First-principles data

LDA gives RuTi3Al4 (P4/mmm) (remark: doubtful: it includes the strain energy of another functional's geometry) a ΔH_f of -0.4 eV atom⁻¹.
GGA-PBEsol gives Fe3Co2Al3 (R3m) a unit-cell parameter a of 3.973 Å, a lattice parameter c of 19.54 Å, a ρ_calc of 6.834 g/cm3, a nearest-neighbor distance averaged over all atoms of 2.410 Å, a d_min(Al–first shell) of 2.401 Å and a longest Al–neighbour distance in the first coordination sphere of 2.819 Å.
GGA-PBEsol gives Mn2Ga5 (P4/mbm) (+1.2% biaxial strain in the (110) plane) a net magnetization of 0.6 Bohr magnetons per atom. As measured, unstrained Mn2Ga5 (P4/mbm) has a saturation moment per atom of 0.3871 μB (magnetisation measurement).
PET-OMat-S (machine-learned potential) gives Ni6AlS2 (I4mm) a ΔH_f of -0.4 eV atom⁻¹.
GGA-PBEsol predicts that Rb2MgGeS4 (I-42m) has a ρ_calc of 3.271 g/cm3, a nearest-neighbor distance averaged over all atoms of 2.521 Å, a unit-cell parameter a of 7.891 Å, a lattice parameter c of 6.457 Å and a Rb-site bond length averaged over the 10 nearest neighbours of 3.364 Å.
AM05 predicts that Ta3Pd2 (I4/mmm) has a density of states within about 0.2 eV of the Fermi energy of 0.680 states/eV per atom.
HSE predicts that TaPtS3Se (P3m1) has a calculated band gap E_g of 0.0 eV.
CAM-B3LYP predicts that Sr2YO3F (P4/nmm) has a calculated band gap E_g of 7.6 eV.
MS2 predicts that KCaTa2O6 (Fm-3m) has a volume of 13 Å3/atom.
r²SCAN predicts that Al6N2P3As (P3m1) (+2% biaxial strain in the (0001) plane) has a strain component in the direction normal to (0001) of -1.161 %.
HISS predicts that hafnium(IV) selenide (HfSe2) (P4_2/nmc) has a calculated band gap E_g of 1.1 eV. As measured, HfSe2 (P-3m1) has a band gap of 1.24 eV (300 K, transmittance and thermoreflectance).
EAM (force field) gives Pt4NiCu3 (P4/mmm) a volume of 13 Å3/atom.
DD-r2SCANH predicts that CrFCl2 (Immm) (+2% biaxial strain in the (001) plane, other dimensions held) has a highest spin magnetic moment among all atomic sites of 2.966 μB.
r²SCAN gives Ni4AgPdSn8 (C2/m) (-2% biaxial strain in the (001) plane) a unit-cell parameter a of 17.62 Å, a b of 4.099 Å, a lattice parameter c of 7.423 Å, a ρ_calc of 8.731 g/cm3, a nearest-neighbor distance averaged over all atoms of 2.598 Å and a d_min(Ag–first shell) of 2.592 Å.
AM05 gives InGa3N4 (R3m) a ΔH_f of -0.5 eV atom⁻¹.
GAM predicts that InGa4PAs4 (R3m) (at 6 GPa) has a volume of 23 Å3/atom.
GGA-PBEsol predicts that CsNaCd2P2 (P4mm) has a stiffness matrix element C33 of 30.44 GPa, a stiffness matrix element C44 of 5.76 GPa, a Voigt-Reuss-Hill Poisson ratio ν_VRH of 0.295, a polycrystalline longitudinal elastic wave velocity v_l of 3.030 km s⁻¹, an isotropic aggregate V_S of 1.635 km s⁻¹ and a Θ_D (elastic) of 181.3 K.
SevenNet-l3i5 (machine-learned potential) predicts that CsBaBi (P4/nmm) (at 3 GPa) has a stiffness matrix element C11 of 18.54 GPa, a stiffness matrix element C12 of 8.00 GPa, a stiffness matrix element C13 of 14.25 GPa, a stiffness matrix element C33 of 41.25 GPa and a stiffness matrix element C44 of -2.90 GPa.
r²SCAN gives Ga2AlB2As5 (Cm) a unit-cell parameter a of 19.75 Å, a b of 3.740 Å, a lattice parameter c of 5.299 Å, a ρ_calc of 4.952 g/cm3, a nearest-neighbor distance averaged over all atoms of 2.217 Å and a conventional-cell β of 105.5 deg.
r²SCAN gives NbW2S6 (Cm) (on the lattice of NbW2Se6) a density of states within about 0.2 eV of the Fermi energy of 0.253 states/eV per atom.
GGA-PBEsol gives potassium tellurate(VI) (K2TeO4) (I4/mmm) a stiffness matrix element C13 of 26.81 GPa, a stiffness matrix element C33 of 102.4 GPa, a stiffness matrix element C44 of 19.42 GPa, a Voigt-Reuss-Hill Poisson ratio ν_VRH of 0.256, a polycrystalline longitudinal elastic wave velocity v_l of 5.452 km s⁻¹ and an isotropic aggregate V_S of 3.123 km s⁻¹.
AM05 gives CoAg3 (Pm-3m) a minimum optical phonon frequency ω_min at the Γ point (imaginary modes negative) of 116.3 cm-1.
GGA-PBEsol predicts that In5GaSb6 (P3m1) (at 8 GPa) has a volume of 29 Å3/atom.
r²SCAN gives ScTi2VO6 (R3) (R3 order with 62% unlike pairs) a density of states within about 0.4 eV of the Fermi energy of 0.418 states/eV per atom, a DOS spin polarization near E_F of 26.44 %, a highest spin magnetic moment among all atomic sites of 2.367 μB and an energy relative to the R3 ordering with 100% unlike pairs of -3.605 meV per atom.
SevenNet-0 (machine-learned potential) gives Cr2Co3Cu (P4/mmm) a stiffness matrix element C44 of 78.17 GPa, a Voigt-Reuss-Hill Poisson ratio ν_VRH of 0.362, a polycrystalline longitudinal elastic wave velocity v_l of 5.155 km s⁻¹, an isotropic aggregate V_S of 2.399 km s⁻¹ and a Θ_D (elastic) of 360.1 K.
GGA-PBEsol predicts that Sr2NaO2I (R-3m) has an ε_s of 12.
HSE gives Ca4Pt4Si3Ge (R3) a volume of 22 Å3/atom.
WC gives Pb4V3O10 (I4/mmm) a net magnetization of 0.2 Bohr magnetons per atom.
LDA gives CS14 (R-3m) (+3% biaxial strain in the (0001) plane) an electron effective mass of 0.75 m_0.
r²SCAN gives Al7P5Sb2 (R3m) a volume of 23 Å3/atom.
rev-vdW-DF2 gives Si6C5Sn (P3m1) (at 1 GPa) a volume of 13 Å3/atom.
SOGGA predicts that IrCo4Ni3 (C2/m) has a net magnetization of 1.1 Bohr magnetons per atom.